Computed values

| formula | space group | case | functional | result | lab value |
|---|---|---|---|---|---|
| monoclinic Ag9Cu | No. 12 | under 16 GPa | optPBE-vdW | electronic density of states near the Fermi level (within about 0.2 eV) 0.235 states/eV per atom | - |
| hexagonal CuNb2 | No. 194 | under 10 GPa | mBEEF | theoretical band gap 0.00 eV | - |
| rhombohedral AsGaSZn | No. 160 | biaxially strained by -1.6% in the (0001) plane | DFT-HSE06 | theoretical band gap 1.84 eV | - |
| tetragonal F6LaNaTl2 | No. 87 | - | DFT (LDA) | me* 0.50 m0 | - |
| monoclinic Cl9Cs4I3Pb4 | No. 6 | biaxially strained by +2% in the (100) plane | DFT-HSE06 | theoretical minimum direct energy gap 3.539 eV; orientationally averaged effective hole mass (harmonic average) 1.738 m0 | - |
| Ti2RuC | P63/mmc | - | PET-OMat-S (machine-learned potential) | heat of formation -0.59 eV per atom | - |
| tetragonal AgP2Zr | No. 129 | - | DFT-r2SCAN | electronic density of states near the Fermi level (within about 0.2 eV) 0.309 states/eV per atom | - |
| tetragonal CCoLa2Mg | No. 123 | - | DFT (LDA) | electronic density of states near the Fermi level (within about 0.2 eV) 0.696 states/eV per atom | - |
| rhombohedral CaO8Rb2Se2 | No. 166 | - | DSH | theoretical band gap 8.57 eV | - |
| triclinic C10H7F2N3O | No. 2 | under 1.5 GPa | r²SCAN+D3(BJ) | atomic volume 9.1 Å^3/atom | C10H7F2N3O (P-1) at ambient pressure: volume = 10.66 Å³/atom (294 K, diffraction) |
| tetragonal FeNi4Pt4Ru | No. 99 | - | PBEsol+DMFT | highest long-lived on-site d-electron moment in the paramagnetic (PM) phase 2.504 Bohr magnetons; max. d-shell μ_inst 2.743 Bohr magnetons | - |
| tetragonal AgAsFLa | No. 129 | - | DFT-r2SCAN | heat of formation -2.14 eV per atom | - |